[HSE06+D3(BJ)] orthorhombic SbAsS3 in Pnma, #62, Sb-site Hg (Hg_Sb), 1-in-8 replacement (remark: doubtful: the cells may differ in a second way, such as a distortion that only some of them made, so their differences needn't come from the stated change): calculated widest band gap in the vicinity of the Fermi level = 1.837 eV, calculated gap between the highest occupied and lowest unoccupied levels = 0.000 eV; vs experiment: SbAsS3 (amorphous): optical gap = 1.93 eV (film, 298 K, indirect allowed Tauc fit, as-prepared, optical transmission)
[HSE06] AgBC4N4 in P-43m: calculated widest band gap in the vicinity of the Fermi level = 6.073 eV, calculated gap between the highest occupied and lowest unoccupied levels = 6.073 eV
[PBEsol+D3(BJ)] clinopyroxene NaInGe2O6, neutral Ge vacancy (V_Ge), supercell of 40 atoms: calculated widest band gap in the vicinity of the Fermi level = 1.232 eV, calculated gap between the highest occupied and lowest unoccupied levels = 1.232 eV
[HSE06] triclinic ordered GaP0.5As0.5 in P1, #1, neutral As vacancy (V_As) (site 1 of 4), supercell of 32 atoms: calculated widest band gap in the vicinity of the Fermi level = 0.804 eV, calculated gap between the highest occupied and lowest unoccupied levels = 0.000 eV; vs experiment: undoped GaP0.5As0.5 (alloy, F-43m): band gap = 2.0 eV (300 K)
[HSE06] ScVO4 in C2/c, Ge substituting for V, 1 in 4 (remark: doubtful: a hybrid seldom loses a moment, so this one has probably kept a false state from its start): calculated widest band gap in the vicinity of the Fermi level = 3.623 eV, calculated gap between the highest occupied and lowest unoccupied levels = 0.000 eV, total spin magnetic moment of the cell = 0.000 μ_B, maximum spin magnetic moment on a single atom = 0.000 μ_B; vs experiment: undoped ScVO4 (I41/amd): optical gap = 3.49 eV (77 K, lowest band of the luminescence excitation spectrum)
[r2SCAN] hexagonal KZnP in P-6m2, #187, Zn-site Hg (Hg_Zn), doped with 4.17% mercury: calculated widest band gap in the vicinity of the Fermi level = 1.170 eV, calculated gap between the highest occupied and lowest unoccupied levels = 1.170 eV
[LDA] tetragonal Li2MgTiO4 in I-4m2, #119: calculated widest band gap in the vicinity of the Fermi level = 1.810 eV, calculated gap between the highest occupied and lowest unoccupied levels = 1.810 eV
[HSE06] triclinic Ba2SnTe3 in P-1, #2, Te-site P (P_Te) (5-fold site), 1-in-18 replacement: calculated widest band gap in the vicinity of the Fermi level = 1.299 eV, calculated gap between the highest occupied and lowest unoccupied levels = 0.762 eV, total spin magnetic moment of the cell = 1 μ_B, maximum spin magnetic moment on a single atom = 0.158 μ_B
[TASK] hexagonal Ca2NI in P63/mmc, #194, Ca-site La (La_Ca), 1-in-16 replacement: calculated widest band gap in the vicinity of the Fermi level = 3.012 eV, calculated gap between the highest occupied and lowest unoccupied levels = 0.000 eV
[r2SCAN] rhombohedral Sr3Lu4O9 in R3, #146, Lu-site Y (Y_Lu) (site 3 of 4), 1-in-8 replacement: calculated widest band gap in the vicinity of the Fermi level = 3.836 eV, calculated gap between the highest occupied and lowest unoccupied levels = 3.836 eV
[TASK] Cu2ZnSnSe4 in I-42m, Mo substituting for Sn, 1 in 5: calculated widest band gap in the vicinity of the Fermi level = 0.515 eV, calculated gap between the highest occupied and lowest unoccupied levels = 0.515 eV; vs experiment: undoped Cu2ZnSnSe4 (I-4): band gap = 1.0 eV (direct)
[HSE06] tetragonal Ag2CdSiSe4 in I-42m, #121, Ag-site Mg (Mg_Ag), 1-in-8 replacement: calculated widest band gap in the vicinity of the Fermi level = 1.220 eV, calculated gap between the highest occupied and lowest unoccupied levels = 0.000 eV
[HSEsol] monoclinic Ba6PtS5 in C2/m, #12, S-site Cl (Cl_S) (site 3 of 3), 1-in-15 replacement: calculated widest band gap in the vicinity of the Fermi level = 3.021 eV, total spin magnetic moment of the cell = 1 μ_B, maximum spin magnetic moment on a single atom = 0.026 μ_B
[optB88-vdW] rhombohedral ordered Hf0.25Zr0.75Se2 in R-3m, #166: calculated widest band gap in the vicinity of the Fermi level = 0.269 eV, calculated gap between the highest occupied and lowest unoccupied levels = 0.269 eV
[HSE06] cubic ordered Mg0.25Hg0.75S in P-43m, #215, Mg-site In (In_Mg), 1-in-4 replacement: calculated widest band gap in the vicinity of the Fermi level = 1.071 eV, calculated gap between the highest occupied and lowest unoccupied levels = 0.000 eV
[GW (G0W0 from r2SCAN)] CdGe2O5 in P-1: calculated widest band gap in the vicinity of the Fermi level = 3.810 eV, calculated gap between the highest occupied and lowest unoccupied levels = 3.810 eV